DFT results

compound & symmetry & system & functional & remark & result & experimental value \\
\hline
rhombohedral C & R-3m & -1% [11-20] uniaxial strain & rVV10 & - & atomic volume 9 A^3/atom & unstrained C (Fd-3m): volume = 5.67 Å³/atom (303 K, diffraction) \\
orthorhombic TiO2 & Pnma & +1.5% isotropic strain within the (010) plane & DFT-PBEsol & - & E_strained − E_unstrained 4.398 meV/atom; half-trace of the in-plane stress tensor (compression negative) 3.045 GPa & - \\
hexagonal BaTiO3 & P6_3/mmc & - & DFT-PBE & - & ρ_calc 5.109 g cm⁻³; average nearest-neighbor distance ⟨dNN⟩ 2.172 angstrom; unit-cell parameter a 5.859 angstrom; length of lattice vector c 5.099 angstrom; ⟨d⟩ from the O site to its 2 NNs 1.982 angstrom & BaTiO3 (phase not stated): density = 6.011 g/cm³ (annealed commercial powder, X-ray diffraction) \\
tetragonal WRu & P4/mmm & - & DFT (r2SCAN) & - & atomic volume 15 A^3/atom & - \\
trigonal Hg2Be2S3Se & P3m1 & - & DFT-PBE & - & θD^el 246.5 K & - \\
hexagonal WMoS4 & P-6m2 & same cell size and shape as WMoSe4 & r2SCAN+rVV10 & without LO-TO splitting & maximum zone-center phonon frequency (no LO-TO splitting) 447 1/cm & - \\
In2Al2P3Sb & Cmm2 & P2 order & PW91 & doubtful: it includes the strain energy of another functional's geometry & energy relative to the Cmm2 ordering -0.035 meV/atom & - \\
Co3NiSi4 & R3 & -4.5% uniaxial strain along [1-100] & DFT-PBE & - & DOS within ~0.2 eV of EF 0.402 states/eV per atom & - \\
orthorhombic LuNbO4 & Cmmm & - & DFT (LDA) & doubtful: it includes the strain energy of another functional's geometry & formation energy -3.4 eV per atom & - \\
monoclinic Pt2Ni2GeSi3 & Pm & +1.6% isotropic strain within the (001) plane & optB88-vdW & - & DOS within ~0.2 eV of EF 0.231 states/eV per atom & - \\
hexagonal Ba3BPO7 & P6_3mc & - & HSE06@PBE & - & calculated VBM–CBM gap 5.1 eV & - \\
Sn2AsBr & Pmn21 & +2% biaxial strain in the (010) plane & rev-vdW-DF2 & - & atomic volume 30 A^3/atom & - \\
GeBi4Te7 & P-3m1 & - & MS2 & doubtful: it includes the strain energy of another functional's geometry & formation energy -0.2 eV per atom & formation enthalpy = -231.7 kJ/mol (powder, 298 K, EMF of concentration cells) \\
hexagonal BN & P-6m2 & - & vdW-DF-C09 & - & formation energy -1.6 eV per atom & BN (phase not stated): formation enthalpy = -254.4 kJ/mol (298 K) \\
TiSiC2 & R3m & on the lattice of GeSiC2 & DFT-PBE & - & average nearest-neighbor distance ⟨dNN⟩ 1.736 angstrom; ⟨d⟩ from the Ti site to its 3 NNs 1.978 angstrom & - \\
tetragonal InB2P2As & I-4m2 & - & PET-OMat-S (machine-learned potential) & - & C44 75.57 GPa & - \\
tetragonal HfO2 & - & +1.6% [100] uniaxial strain & GW (G0W0 from PBE) & - & calculated VBM–CBM gap 6.1 eV & unstrained HfO2 (phase not stated): band gap = 5.68 eV \\
ScAlN2 & Pna21 & - & MACE-MPA-0+D3(BJ) (machine-learned potential) & - & total energy with respect to the R-3m structure 76.75 meV/atom & - \\
trigonal Cu2GaAlO4 & P-3m1 & (0001) biaxial strain, ε∥ = +3%, ε⊥ = 0 & DFT-PBE & without LO-TO splitting & maximum zone-center phonon frequency (no LO-TO splitting) 709 1/cm & - \\
CdWMoO6 & - & two-dimensional (2D) nanosheet & DFT (r2SCAN) & - & electron work function 4.7 eV & - \\
orthorhombic TiV2NbO8 & Cmmm & - & DFT (r2SCAN) & - & unit-cell parameter a 6.522 angstrom; b lattice parameter 6.548 angstrom; length of lattice vector c 5.919 angstrom; ρ_calc 4.870 g cm⁻³; average nearest-neighbor distance ⟨dNN⟩ 1.953 angstrom; shortest center-to-vertex distance in the Ti coordination polyhedron 1.953 angstrom & - \\
orthorhombic Sr2HfTiO6 & Amm2 & - & SevenNet-0 (machine-learned potential) & - & Hill shear modulus 72.94 GPa; Young's modulus (Voigt–Reuss–Hill average) 184.6 GPa; Poisson's ratio νH in the Hill approximation 0.265; longitudinal sound speed in the polycrystalline material 6.096 km s⁻¹; transverse elastic wave velocity in the polycrystal 3.446 km s⁻¹; θD^el 479.8 K & - \\
hexagonal LiBeAs & P6_3/mmc & - & PET-MAD-S 1.6 (machine-learned potential) & - & atomic volume 16 A^3/atom & LiBeAs (P4/nmm): volume = 14.57 Å³/atom (diffraction) \\
trigonal ScIn2GaN4 & P3m1 & at 2.5 gigapascals & PET-OMAD-S+D3(BJ) (machine-learned potential) & - & atomic volume 14 A^3/atom & - \\
rhombohedral InGa2AlSb4 & R3m & -1.5% [0001] uniaxial strain & DFT (r2SCAN) & - & calculated lowest direct band-gap energy E_dir 0.294 eV & - \\
hexagonal Cs2Zn3N2Se & P6/mmm & at 4.5 gigapascals & rSCAN & - & calculated VBM–CBM gap 1.0 eV & - \\
cubic Na3LiI4 & P-43m & - & PBE0@PBE & - & calculated lowest direct band-gap energy E_dir 5.504 eV & - \\
orthorhombic AuGaSTe & Fmmm & - & optB88-vdW & - & calculated VBM–CBM gap 0.0 eV & - \\
rock salt BiSe & - & at 2 gigapascals & PBE+D4 & - & calculated VBM–CBM gap 0.0 eV & - \\
cubic Hg2CuSn & Fm-3m & - & PET-OMat-S (machine-learned potential) & - & C11 39.56 GPa; C12 50.40 GPa; C44 -13.70 GPa & - \\
CuAu-I-type MnPd & - & - & DFT-PBEsol & not the ground state & ρ_calc 9.247 g cm⁻³; average nearest-neighbor distance ⟨dNN⟩ 2.673 angstrom; unit-cell parameter a 2.926 angstrom; length of lattice vector c 3.384 angstrom; ⟨d⟩ from the Mn site to its 12 NNs 2.757 angstrom & a = 2.877, c = 3.585 Å (diffraction) \\
monoclinic LiAg3Cl4 & C2/m & +3% isotropic strain within the (001) plane & DFT-PBEsol & doubtful & hole conductivity effective mass (directional harmonic mean) 0.958 m₀ & - \\